BEEF-vdW predicts that EuMg2Ag4 [I4/mmm] has a total magnetic moment per atom of 1.01 Bohr magnetons per atom.
r2SCAN meta-GGA predicts that K2NaUBr6 [Fm-3m] has a total magnetic moment per atom of 0.30 Bohr magnetons per atom.
r²SCAN+rVV10 predicts that CrGaSe3 [P2_1/m] (spins alternating (010) planes) has a total magnetic moment per atom of 0.00 Bohr magnetons per atom.
r2SCAN meta-GGA predicts that MnAu4In3 [I4/mmm] has a total magnetic moment per atom of 0.52 Bohr magnetons per atom.
r2SCAN meta-GGA predicts that Co3Fe5 [Pmm2] has a total magnetic moment per atom of 2.42 Bohr magnetons per atom.
DFT (PBEsol) predicts that VCo [Pm-3m] (+3% uniaxial strain along [111], other dimensions held) has a total magnetic moment per atom of 0.93 Bohr magnetons per atom.
DFT (PBEsol) gives SrFeBi2O6 [R3] a total magnetic moment per atom of 0.40 Bohr magnetons per atom.
HSE06 hybrid DFT gives Mn2Ga5 [P4/mbm] (+3.6% biaxial strain in the (110) plane) a total magnetic moment per atom of 0.97 Bohr magnetons per atom. When unstrained Mn2Ga5 (P4/mbm) is measured, the saturation moment per atom is 0.3871 μB (magnetisation measurement).
rVV10+U+SOC predicts that IrSi4O10 [P4/ncc] has a total magnetic moment per atom of 0.18 Bohr magnetons per atom.
DFT-LDA gives MnFe3 [P2/m] a total magnetic moment per atom of 1.70 Bohr magnetons per atom.
MS-PBEl predicts that BaFe2SnO6 [P4/mmm] has a total magnetic moment per atom of 0.75 Bohr magnetons per atom.
SCAN gives MnSi2 [Fm-3m] a total magnetic moment per atom of 0.71 Bohr magnetons per atom.